Computed values

formula & space group & system & functional & remark & result & experiment \\
\hline
half-Heusler HfIrSb & F$\bar{4}$3m & - & r2SCAN & - & mass density 13.12 g/cc; nearest-neighbor distance averaged over all atoms 2.725 Å; lattice parameter a 6.293 Å; average distance from the Sb site to its 4 nearest neighbors 2.725 Å & - \\
AgAuY & Cmcm & - & r2SCAN & - & mass density 10.14 g/cc; nearest-neighbor distance averaged over all atoms 2.918 Å; lattice parameter a 4.574 Å; length of lattice vector b 9.754 Å; lattice parameter c 5.779 Å; average distance from the Au site to its 9 nearest neighbors 2.956 Å & - \\
Ag$_{3}$F$_{7}$Zr & Cm & - & r2SCAN & - & mass density 5.692 g/cc; nearest-neighbor distance averaged over all atoms 2.145 Å; lattice parameter a 7.727 Å; length of lattice vector b 7.614 Å; lattice parameter c 6.272 Å; angle between the a and c axes of the conventional cell 120.0 ° & - \\
IrRh$_{3}$ & Pm$\bar{3}$m & +1.5% uniaxial strain along [001] & r2SCAN & - & mass density 14.95 g/cc; nearest-neighbor distance averaged over all atoms 2.682 Å; d$_{min}$(Ir–first shell) 2.682 Å; first-shell Ir bond distance (max.) 2.709 Å; average transverse strain -0.436 % & - \\
EuAg2Zn2 & I4/mmm & - & PBEsol & - & mass density 8.373 g/cc; nearest-neighbor distance averaged over all atoms 2.677 Å; lattice parameter a 4.206 Å; lattice parameter c 11.18 Å; average distance from the Eu site to its 16 nearest neighbors 3.358 Å & - \\
AgFO$_{4}$SZn & C2/c & - & HSE06 & - & mass density 4.805 g/cc; nearest-neighbor distance averaged over all atoms 1.700 Å; lattice parameter a 6.835 Å; length of lattice vector b 8.840 Å; lattice parameter c 7.254 Å; angle between the a and c axes of the conventional cell 114.6 ° & - \\
Y3AgAl3Si2 & P-62m & - & r2SCAN & - & mass density 4.749 g/cc; nearest-neighbor distance averaged over all atoms 2.762 Å; lattice parameter a 6.951 Å; lattice parameter c 4.277 Å; average distance from the Ag site to its 9 nearest neighbors 2.786 Å & - \\
MoSnPt2Se8 & P2/m & - & r2SCAN+rVV10 & - & mass density 7.574 g/cc; nearest-neighbor distance averaged over all atoms 2.538 Å; lattice parameter a 6.495 Å; length of lattice vector b 3.676 Å; lattice parameter c 11.36 Å; angle between the a and c axes of the conventional cell 91.12 ° & - \\
AsCdGaSe & R3m & - & r2SCAN & - & mass density 5.470 g/cc; nearest-neighbor distance averaged over all atoms 2.503 Å; lattice parameter a 4.116 Å; lattice parameter c 20.86 Å; average distance from the Se site to its 4 nearest neighbors 2.593 Å & - \\
Al$_{5}$MoNbRh & Pmm2 & - & r2SCAN & - & mass density 5.848 g/cc; nearest-neighbor distance averaged over all atoms 2.647 Å; lattice parameter a 3.673 Å; length of lattice vector b 3.791 Å; lattice parameter c 8.701 Å; average distance from the Rh site to its 12 nearest neighbors 2.759 Å & - \\
HgPb$_{3}$Te$_{4}$ & Pm & - & r2SCAN & - & mass density 6.778 g/cc; nearest-neighbor distance averaged over all atoms 2.993 Å; lattice parameter a 6.620 Å; length of lattice vector b 4.752 Å; lattice parameter c 10.38 Å; angle between the a and c axes of the conventional cell 90.72 ° & - \\
ordered K₀.₂₅Rb₀.₇₅IBr₀.₅Cl₀.₅ & P1 & - & PBEsol & - & mass density 3.466 g/cc; nearest-neighbor distance averaged over all atoms 3.036 Å; lattice parameter a 6.600 Å; length of lattice vector b 6.605 Å; lattice parameter c 11.61 Å; mean bond length at the Rb site for 5-fold coordination 3.342 Å & - \\
AgMg$_{2}$Ti$_{3}$ & P4/mmm & - & r2SCAN & doubtful & mass density 4.434 g/cc; nearest-neighbor distance averaged over all atoms 2.876 Å; lattice parameter a 3.369 Å; lattice parameter c 9.901 Å; avg. 1NN shell distance (Ti site) 3.040 Å & - \\
Ge$_{4}$Mn$_{7}$Ti & C2/m & - & PBEsol & - & mass density 8.062 g/cc; nearest-neighbor distance averaged over all atoms 2.392 Å; lattice parameter a 4.929 Å; length of lattice vector b 12.79 Å; lattice parameter c 4.929 Å; angle between the a and c axes of the conventional cell 106.5 ° & - \\
Au$_{2}$GaMgZn & P3m1 & - & r2SCAN & - & mass density 10.08 g/cc; nearest-neighbor distance averaged over all atoms 2.558 Å; lattice parameter a 4.518 Å; lattice parameter c 5.157 Å; average distance from the Ga site to its 11 nearest neighbors 2.923 Å & - \\
CaY$_{3}$ & P4/mmm & - & r2SCAN & - & mass density 3.595 g/cc; nearest-neighbor distance averaged over all atoms 3.579 Å; lattice parameter a 3.677 Å; lattice parameter c 10.48 Å; smallest separation between any yttrium atom and another atom 3.546 Å & - \\
At$_{4}$Ca$_{4}$ClF$_{3}$ & I$\bar{4}$2m & - & HSE06+D3 & - & mass density 5.412 g/cc; nearest-neighbor distance averaged over all atoms 2.718 Å; lattice parameter a 5.888 Å; lattice parameter c 19.34 Å; mean bond length at the F site for 4-fold coordination 2.449 Å; mean bond length at the Cl site for 4-fold coordination 2.643 Å & - \\
BaNiSn$_{2}$ & R$\bar{3}$m & - & r2SCAN & - & mass density 6.629 g/cc; nearest-neighbor distance averaged over all atoms 2.878 Å; lattice parameter a 4.393 Å; lattice parameter c 19.49 Å; average distance from the Ni site to its 6 nearest neighbors 2.671 Å & - \\
chalcopyrite MgP$_{2}$Si & - & - & r2SCAN & - & mass density 2.285 g/cc; nearest-neighbor distance averaged over all atoms 2.323 Å; lattice parameter a 5.713 Å; lattice parameter c 10.18 Å; average distance from the Mg site to its 4 nearest neighbors 2.541 Å & density = 2.29 g/cm³ (chalcopyrite, from lattice constants), a = 5.72, c = 10.11 Å \\
AlGa & P-6m2 & - & r2SCAN & - & mass density 4.824 g/cc; nearest-neighbor distance averaged over all atoms 2.842 Å; lattice parameter a 2.842 Å; lattice parameter c 4.759 Å; average distance from the Al site to its 12 nearest neighbors 2.866 Å & - \\
AgAlSe$_{3}$Zn & Cm & - & HSE06 & - & mass density 4.981 g/cc; nearest-neighbor distance averaged over all atoms 2.436 Å; lattice parameter a 13.60 Å; length of lattice vector b 4.012 Å; lattice parameter c 5.939 Å; angle between the a and c axes of the conventional cell 115.9 ° & - \\
MgZr$_{3}$ & Pm$\bar{3}$m & - & r2SCAN & - & mass density 5.506 g/cc; nearest-neighbor distance averaged over all atoms 3.167 Å; lattice parameter a 4.479 Å; average distance from the Zr site to its 12 nearest neighbors 3.167 Å & - \\
Rb3AlH6 & Fm-3m & - & r2SCAN & - & mass density 2.816 g/cc; nearest-neighbor distance averaged over all atoms 2.128 Å; lattice parameter a 8.805 Å; average distance from the Al site to its 6 nearest neighbors 1.765 Å & - \\
In$_{2}$MgO$_{4}$ & P2$_{1}$/m & - & r2SCAN & - & mass density 5.644 g/cc; nearest-neighbor distance averaged over all atoms 2.040 Å; lattice parameter a 6.655 Å; length of lattice vector b 4.235 Å; lattice parameter c 6.732 Å; angle between the a and c axes of the conventional cell 99.60 ° & - \\
AgCuGe$_{2}$N$_{2}$O$_{2}$ & Pm & - & r2SCAN & - & mass density 5.604 g/cc; nearest-neighbor distance averaged over all atoms 1.838 Å; lattice parameter a 5.247 Å; length of lattice vector b 3.065 Å; lattice parameter c 6.959 Å; angle between the a and c axes of the conventional cell 94.18 ° & - \\
gamma-CuI & F$\bar{4}$3m & - & HSE06 & - & mass density 5.591 g/cc; nearest-neighbor distance averaged over all atoms 2.639 Å; lattice parameter a 6.094 Å; average distance from the I site to its 4 nearest neighbors 2.639 Å & density = 5.63 g/cm³ (298 K), a = 6.053 Å (zinc blende (gamma), single crystal, X-ray diffraction) \\
GeLi$_{2}$S$_{2}$Se$_{2}$Zn & C2 & - & r2SCAN & - & mass density 3.650 g/cc; nearest-neighbor distance averaged over all atoms 2.325 Å; lattice parameter a 12.76 Å; length of lattice vector b 5.425 Å; lattice parameter c 5.405 Å; angle between the a and c axes of the conventional cell 114.6 ° & - \\
Cu$_{8}$Mn & I4/mmm & - & r2SCAN & not the ground state & mass density 8.778 g/cc; nearest-neighbor distance averaged over all atoms 2.525 Å; lattice parameter a 7.671 Å; lattice parameter c 3.622 Å; average distance from the Cu site to its 12 nearest neighbors 2.556 Å & - \\
AuBa$_{2}$Sb & R$\bar{3}$m & - & r2SCAN & - & mass density 6.979 g/cc; nearest-neighbor distance averaged over all atoms 3.578 Å; lattice parameter a 5.842 Å; lattice parameter c 14.33 Å; average distance from the Sb site to its 6 nearest neighbors 3.578 Å & - \\
O$_{4}$Ra$_{3}$S$_{2}$Sr$_{3}$ & P$\bar{1}$ & - & r2SCAN & - & mass density 6.043 g/cc; nearest-neighbor distance averaged over all atoms 2.637 Å; lattice parameter a 6.930 Å; length of lattice vector b 7.051 Å; lattice parameter c 7.159 Å; mean bond length at the S site for 6-fold coordination 3.070 Å & - \\
CuTe$_{2}$Y & R3m & - & r2SCAN+D3(BJ) & - & mass density 5.257 g/cc; nearest-neighbor distance averaged over all atoms 2.743 Å; lattice parameter a 4.423 Å; lattice parameter c 22.80 Å; average distance from the Cu site to its 3 nearest neighbors 2.570 Å & - \\
BaSi$_{3}$Zn & I4mm & - & r2SCAN & - & mass density 4.631 g/cc; nearest-neighbor distance averaged over all atoms 2.712 Å; lattice parameter a 4.556 Å; lattice parameter c 9.915 Å; avg. 1NN shell distance (Si site) 2.559 Å & - \\